Computed values

Q: What does B3LYP give for zinc blende aluminum nitride?
A: The volume per atom is 11 Å3/atom.
In the lab, AlN (P63mc) shows a volume of 10.43 Å³/atom (diffraction).